magnesium carbodiimide (space group #122) by DD-r²SCANH => calculated band gap 7.22 eV
InAlSe3 (space group C2/m), at 6 GPa by rVV10 => lowest optical phonon at the zone centre (negative if imaginary) 38.51 cm⁻¹
InGa4P3As2 (space group #119) by PET-MAD-S 1.6 (machine-learned potential) => lowest optical phonon at the zone centre (negative if imaginary) 52.50 cm⁻¹
CoPt5 (space group P4/mmm) by LDA => density of states within about 0.2 eV of the Fermi level 1.451 states/eV per atom, spin polarisation near the Fermi level -7.39 %, largest spin moment on one atom 1.871 μB
BSi2P (space group #122), at 2 GPa by PBEsol => volume 14.9 Å³ per atom
LaNiO4 (space group #2), +1% uniaxial strain along [001] by PBEsol+SOC => net moment 0.16 μB per atom
ZrGeO4 (space group Cmmm) by PBEsol => transverse speed of sound in a polycrystal 4.355 km/s, elastic Debye temperature 647.9 K
MgHfN2 (space group R-3m), at 10 GPa by SCAN0 => calculated smallest direct gap 4.492 eV
gallium orthoniobate (space group #82), +2% uniaxial strain along [110] by HSE06 => volume 24.9 Å³ per atom [measured: unstrained GaNbO4 (C2): volume = 12.59 Å³/atom (diffraction)]
ScInGaAl (space group #47) by PBEsol => lowest optical phonon at the zone centre (negative if imaginary) 109.1 cm⁻¹
FeRhCoSi (space group #216) by LDA => density of states within about 0.2 eV of the Fermi level 1.511 states/eV per atom, mean Fermi velocity 1.905 10⁵ m/s, spin polarisation near the Fermi level -70.09 %, largest spin moment on one atom 2.704 μB
ordered Sn0.5Si0.5O2 (space group #13) by r²SCAN => mean electron mass 0.31 electron masses